Computed values

With PET-OMAD-S (machine-learned potential), we obtain for ZnMg3Se4 (space group P-43m) a volume of 25.2 Å³ per atom.
With PBE, we obtain for AlB2-type YB2 (space group P6/mmm) (-2.4% biaxial strain in the (0001) plane) a volume of 11.6 Å³ per atom. In the lab, unstrained YB2 (P6/mmm) shows a volume of 12.12 Å³/atom (diffraction).